Computed values

MgPtBi in F-43m by LDA => energy of formation -0.56 eV/atom
Th3As2Se in Immm by r2SCAN+rVV10 => net moment 0.00 μB/atom
Hg2CdZnSeS3 in P2_1 by r2SCAN+rVV10 => volume 24.4 Å³/atom
Pt3B8S14 in P-3 by r2SCAN+rVV10 => energy of formation -0.46 eV/atom
YBiAl2O6 in R3, (11-20) surface by r2SCAN => surface energy 1.44 J/m2
CsGeI3 in R3m by r2SCAN+rVV10 => static permittivity 17.1
Li2SmScFe2H12 in I-42d, temperature: 300 by Boltzmann equation in r2SCAN => mean lattice thermal conductivity in r2SCAN at 300 K 3.01 W/(m K), lattice thermal conductivity in its worst direction at 300 K by the Boltzmann equation in r2SCAN 2.80 W/(m K), ratio of the best direction's lattice thermal conductivity to the worst's at 300 K by the Boltzmann equation in r2SCAN 1.11, mean width of the phonons, as a share of their frequency, in r2SCAN at 300 K 5.5 %
Ca3InO4 in Pm-3m by r2SCAN => bulk modulus 118 GPa
Ba4Bi3O11 in Amm2 by G0W0@r2SCAN => narrowing of the bands at the Fermi level by G0W0 from r2SCAN -18 %, occupied bandwidth by G0W0 from r2SCAN 0.64 eV, quasiparticle weight Z at the Fermi level by G0W0 from r2SCAN 0.56
RbCuO in R-3c by r2SCAN+U => net moment 0.00 μB/atom
Ta2WRe in Fm-3m, wavelength: 633, thickness: 10 by r2SCAN => least plasma energy over polarisations 6.96 eV, ratio of the second-greatest to the greatest of the three principal plasma energies 1, reflectance at 633 nm 54 %, plasmonic quality −ε1/ε2 at 633 nm 0.08, lightness L* 76, redness a* 3
TeO2 in Fdd2 by HSEsol => calculated least direct gap 5.28 eV, calculated band gap with spin-orbit coupling 4.44 eV, density 5.72 g/cm³, energy above competing phases 31 meV/atom; vs measured: TeO2 (alpha-TeO2 (paratellurite), P41212): smallest direct gap 3.79 eV (powder, diffuse reflectance spectroscopy); TeO2 (amorphous): optical gap 3.79 eV (bulk glass); TeO2 (paratellurite, P41212): density 5.9 g/cm³ (single crystal, 293 K)
Ta3SeS8 in P2_1/m, (2 0 3) face by r2SCAN+rVV10 => surface energy 0.24 J/m2
V2SiO5 in Fddd by r2SCAN+U => largest atomic moment 1.48 μB, magnetisation 0.00 T, lead of parallel spins over the best other order -101 meV per magnetic atom
Cs3Rb5(SH)4I4 in P4 by r2SCAN+rVV10 => bulk modulus 16 GPa
LaYAl2O6 in Pmc21 by HSE06 => energy of formation -3.43 eV/atom
Mg2BeC in R3m by r2SCAN => density 2.26 g/cm³, energy above competing phases 174 meV/atom, cohesive energy 3.64 eV/atom, states at Fermi level 0.13 per eV per atom
Ac5Pb3Ge in P63/mcm by r2SCAN => shear modulus 18 GPa, Young's modulus 46 GPa
InNbS2 in P-6m2 by r2SCAN => resistivity at 300 K of a square wire 8 nm wide in r2SCAN 83.1 μΩ cm
La3Ga3Cr2O12 in Ia-3d by r2SCAN => net moment 0.00 μB/atom
full-Heusler Fe2VAl, (1 1 0) face, no spin by r2SCAN => work function 4.78 eV
HfMo2N4 in Pnnm by r2SCAN => density 8.99 g/cm³, cohesive energy 6.35 eV/atom, states at Fermi level 0.007 per eV per atom
HgCdAs2P2 in P4_1 by r2SCAN => net moment 0.00 μB/atom
Ti2MoZn in P4/mmm by r2SCAN => net moment 0.00 μB/atom